Computed values

Calculations on ordered HgS0.5Se0.25Te0.25 [Pmmm, No. 47] with GGA-PBEsol yield a cell volume per atom of 22.9 Å^3/atom.
Calculations on AlB2N3 [Cmcm, No. 63] with r2SCAN+rVV10 yield a calculated Eg^dir of 3.089 eV.
With SCAN, we obtain for zinc-blende GaAs [F-43m, No. 216] a cell volume per atom of 22.8 Å^3/atom. Experiment gives it a volume of 22.59 Å³/atom (diffraction).
Calculations on TaW2Mo2C5 [P-6m2] (P-6m2 order with 7% unlike pairs) with revPBE yield a near-Fermi-level density of states (DOS, window half-width ≈ 0.4 eV) of 0.298 states/eV per atom.